Simulation summary

When 4H-SiC ([0001] axis strained uniaxially by +1%) is calculated with PBEsol, the ⟨ε⊥⟩ is -0.090 %.
We ran LDA on ordered InTe0.25Se0.5S0.25 [Fmm2] (under biaxial strain of -1.5% in the (001) plane) and found that its maximum first-shell Te–neighbour separation r_max is 2.788 Å and its strain perpendicular to the (001) plane is 1.142 %.
We ran MACE-MPA-0 (machine-learned potential) on Fe2Co3Pt3 [Fmmm] and found that its volume is 13.3 Å³/atom.
When α-FeSO4 [Cmcm] (+1.2% uniaxial strain along [100]) is calculated with LDA+U, the magnetic moment is 0.67 μB per atom.
When BiPO4 [Cmcm] (external pressure of 3 GPa) is calculated with PBEsol, the volume is 12.9 Å³/atom. As measured, BiPO4 (P21/m) at ambient pressure has a volume of 13.44 Å³/atom (diffraction).
When CSi3 [P-4m2] is calculated with Tersoff (force field) (remark: doubtful: it relaxed to a cell whose proportions differ from the given one's by over 8%), the volume is 14.2 Å³/atom.
We ran LDA (VWN) on BP [P-6m2] (+2% biaxial strain in the (0001) plane, other dimensions held) and found that its conduction-band effective mass is 0.33 m0. When unstrained BP (zincblende, F-43m) is measured, the electron mass is 0.67 m_e (300 K).
When ordered AlP0.5As0.5 [Pm] ([010] axis strained uniaxially by -0.8%) is calculated with PBE (remark: without LO-TO splitting), the highest optical phonon frequency at Γ is 422 cm-1.
We ran AM05 on cubic perovskite BaZrO3 and found that its computed Eg (direct) is 3.366 eV. Experimentally, it has a smallest direct gap of 5.3 eV (cubic perovskite, Gamma-Gamma).
When Nb3Br8 [R-3m] (-1% biaxial strain in the (0001) plane) is calculated with LDA, the volume is 23.9 Å³/atom. In experiments on unstrained Nb3Br8 (R-3m), the volume is 25.64 Å³/atom (diffraction).
When SbGaN2 [P3m1] is calculated with PBE, the volume is 16.9 Å³/atom.
When a sheet of CdI2 is calculated with PBEsol, the hole effective mass (harmonic mean over directions) is 1.420 m0 and the in-plane ⟨Y2D⟩ is 24.24 N/m.
When VMoSeTe3 [P-3m1] (on the lattice of WMoSeTe3) is calculated with rev-vdW-DF2, the average DOS within approximately ±0.4 eV of the Fermi level is 0.365 states/eV per atom, the spin polarization around the Fermi energy is -17.98 % and the largest atomic spin magnetic moment is 0.791 μB.
We ran PBEsol on BaSrF4 [P4/mmm] (+2% biaxial strain in the (100) plane) and found that its computed Eg (direct) is 6.332 eV.
We ran r2SCAN on L12 La3In (under biaxial strain of -2% in the (110) plane) and found that its volume is 31.9 Å³/atom. Measurements on unstrained La3In (Pm-3m) find a volume of 32.88 Å³/atom (diffraction).
We ran HSE06@PBE on Zr3N2O3 [Cmc21] and found that its computed E_gap is 4.29 eV.
When ordered ZnS0.5Se0.5 [P-4m2] (under biaxial strain of -0.75% in the (110) plane) is calculated with HSE06@PBE, the computed Eg (direct) is 2.519 eV.
When AuIn2Sb2 [Aea2] is calculated with MACE-MPA-0 (machine-learned potential) (remark: without LO-TO splitting), the highest optical phonon frequency at Γ is 123 cm-1.
We ran PET-OMat-S (machine-learned potential) on TiMoN2 [Pmm2] (under biaxial strain of +2% in the (100) plane) and found that its energy difference ΔE with respect to the unstrained lattice is 16.18 meV/atom and its average in-plane stress (σxx + σyy)/2 (tensile > 0) is 12.53 GPa.
We ran AM05 on TiWO4 [Cmmm] (keeping the NbWO4 lattice) (remark: doubtful) and found that its average DOS within approximately ±0.2 eV of the Fermi level is 0.636 states/eV per atom.
When RuCoNiSi6 [P3m1] (at 5 GPa) is calculated with PBE, the length of lattice vector a is 3.825 Å, the c-axis length is 9.542 Å, the mass per unit volume is 5.318 g/cm3, the average nearest-neighbor distance ⟨dNN⟩ is 2.318 Å, the shortest Si nearest-neighbour distance is 2.264 Å and the maximum first-shell Si–neighbour separation r_max is 2.916 Å.
We ran PBE on TiSi [Cmmm] (under biaxial strain of +1.5% in the (001) plane) and found that its maximum first-shell Ti–neighbour separation r_max is 2.851 Å and its strain perpendicular to the (001) plane is -1.204 %.
When Si2CGe [P-4m2] (under biaxial strain of -1% in the (001) plane) is calculated with PBE, the computed E_gap is 0.00 eV.
We ran revPBE on fluorite-type CoSi2 [Fm-3m] and found that its average DOS within approximately ±0.2 eV of the Fermi level is 0.354 states/eV per atom and its average vF is 7.357 10⁵ m/s.
When Lu2GaScO6 [P4/mmm] (at 10 GPa) is calculated with LDA, the volume is 10.7 Å³/atom.
When Mo2CoS4 [C2/m] (under biaxial strain of +1.5% in the (001) plane) is calculated with r2SCAN, the average DOS within approximately ±0.2 eV of the Fermi level is 0.464 states/eV per atom.
When Rb3Au3Sb2 [R-3m] ([0001] axis strained uniaxially by -1.5%) is calculated with PBEsol+D3(BJ), the volume is 28.6 Å³/atom. As measured, unstrained Rb3Au3Sb2 (R-3m) has a volume of 32.49 Å³/atom (diffraction).
When ordered Ta0.5Nb0.5C [R-3m] is calculated with PBE, the mass per unit volume is 10.99 g/cm3 and the average nearest-neighbor distance ⟨dNN⟩ is 2.236 Å.
We ran r2SCAN on In3AlGa2As6 [P31m] and found that its C13 is 31.01 GPa, its C33 is 138.9 GPa, its C44 is 28.96 GPa, its Voigt-Reuss-Hill Poisson ratio ν_VRH is 0.267, its Vickers hardness (empirical model) is 5.288 GPa and its polycrystalline longitudinal sound velocity is 4.608 km/s.
When Pt2AgCu5 [Cmmm] (ε_biax = +1.5% in the (010) plane, all other strains zero) is calculated with PBEsol, the average in-plane stress (σxx + σyy)/2 (tensile > 0) is 5.425 GPa.
We ran PBE+D3(BJ) on As2Se3 [C2/m] and found that its min. optical phonon freq. at Γ (imag. as negative) is 53.07 cm-1.
We ran HSE06 on InBN2 [P3m1] and found that its computed E_gap is 1.90 eV.